Computed values

crystal & symmetry & case & method & remark & result & observed \\
\hline
PbHg6Te7 (lead mercury telluride) & No. 160 & - & PET-OMAD-S (machine-learned potential) & - & V/N 36.1 Å^3/atom & - \\
MoCr3Al2C2 (molybdenum chromium aluminum carbide) & No. 156 & - & SevenNet-l3i5 (machine-learned potential) & - & V/N 11.8 Å^3/atom & - \\
Cs2KMoBr6 (cesium potassium molybdenum bromide) & No. 225 & - & PBEsol+DMFT & - & largest persistent d-electron local moment in the paramagnet 2.859 μ_B; largest instantaneous d-shell magnetic moment 3.056 μ_B & - \\
TiAgAl3 intermetallic & No. 156 & at a pressure of 20 GPa & DFT-PBEsol & - & V/N 15.3 Å^3/atom & - \\
CuPt2NiAl4 intermetallic & No. 65 & - & DFT (LDA) & doubtful: it includes the strain energy of another functional's geometry & ΔH_f -0.71 eV/atom & - \\
α-HgS & - & at a pressure of 1.5 GPa & DFT (LDA) & - & directional harmonic mean hole mass ⟨1/m_h*⟩⁻¹ 0.439 mₑ & - \\
PtCoNi4 intermetallic & No. 47 & - & DFT-PBEsol & - & ΔH_f -0.02 eV/atom & - \\
Br6MgSbTl & No. 162 & - & MS2 & doubtful & directional harmonic mean hole mass ⟨1/m_h*⟩⁻¹ 1.565 mₑ & - \\
Ag3YGa2Se6 & I-4 & - & PET-MAD-S 1.6 (machine-learned potential) & - & bulk modulus K 50 GPa & - \\
AsC2GeMn4 & No. 187 & - & DFT-PBEsol & - & V/N 10.7 Å^3/atom & - \\
antiperovskite Ca3OSn & - & at a pressure of 0.5 GPa & r²SCAN50 & - & V/N 22.1 Å^3/atom & Ca3OSn (Pm-3m) at ambient pressure: volume 22.59 Å³/atom (diffraction) \\
RhSn2 & Cmce & +2% uniaxial strain along [100], other dimensions held & HSE12 & doubtful: the average over energy may be far from the value at the Fermi level itself, and can even change the other way & electronic density of states near the Fermi level (within about 0.4 eV) 0.267 states/eV per atom & - \\
Ta2MoS4Se2 & P-6m2 & -3% biaxial strain in the (0001) plane & rev-vdW-DF2 & - & electronic density of states near the Fermi level (within about 0.2 eV) 0.574 states/eV per atom; total energy per atom referenced to zero strain 28.77 meV atom⁻¹; direction-averaged in-plane stress σ_ip (positive for tension) -7.896 GPa & - \\
MgSnC2N4 & R-3m & - & DFT-PBEsol & doubtful & directional harmonic mean hole mass ⟨1/m_h*⟩⁻¹ 3.642 mₑ & - \\
C5H13Cl3N2Zn & No. 4 & - & HSE06+D3 & - & unit cell dimension a 6.948 angstrom; unit cell dimension b 8.068 angstrom; length of lattice vector c 9.623 angstrom; density 1.741 g/cm^3; mean nearest-neighbor separation 1.259 angstrom; lattice parameter β (conventional cell) 105.1 deg & a = 7.038, b = 8.117, c = 9.754 Å (293 K, X-ray diffraction, on the paper's own axes) \\
A15 AlV3 & - & - & DFT-PBEsol & - & V/N 13.4 Å^3/atom & - \\
C6Si3Ti2W & No. 156 & at the lattice parameters of Hf2WSi3C6 & hybrid DFT (HSE06) & - & calculated band gap 0.00 eV & - \\
Y4CdAuZn2 intermetallic & No. 25 & - & HSEsol & - & electronic density of states near the Fermi level (within about 0.2 eV) 0.502 states/eV per atom & - \\
SrPt2Zn3 intermetallic & No. 191 & - & DFT (r2SCAN) & - & V/N 18.4 Å^3/atom & - \\
ordered Ga2S0.5Te2.5 & No. 12 & - & BEEF-vdW & - & electronic density of states near the Fermi level (within about 0.2 eV) 0.392 states/eV per atom & - \\
Hg4Se3S & P-1 & - & r²SCAN+D3(BJ) & - & conduction-band effective mass 0.30 mₑ & - \\
La3O (lanthanum oxide) & No. 182 & at the lattice parameters of Y3O & SevenNet-l3i5 (machine-learned potential) & - & Hill-averaged shear modulus G_H 6.25 GPa; Young's modulus (Voigt–Reuss–Hill average) 18.34 GPa; elastic constant C11 90.70 GPa; elastic constant C12 85.01 GPa; elastic constant C13 90.66 GPa; elastic constant C33 138.4 GPa & - \\
Pb4Se2SnTe3 & No. 44 & - & WC & - & conduction-band effective mass 0.12 mₑ & - \\
In2Sn7 intermetallic & No. 162 & - & MACE-MPA-0 (machine-learned potential) & - & elastic constant C44 5.76 GPa; Poisson's ratio ν_H in the Hill approximation 0.430; longitudinal sound velocity v_l (polycrystalline) 2.717 km/s; transverse sound velocity v_t of the polycrystalline aggregate 0.951 km/s; Θ_D (elastic) 106.6 K & - \\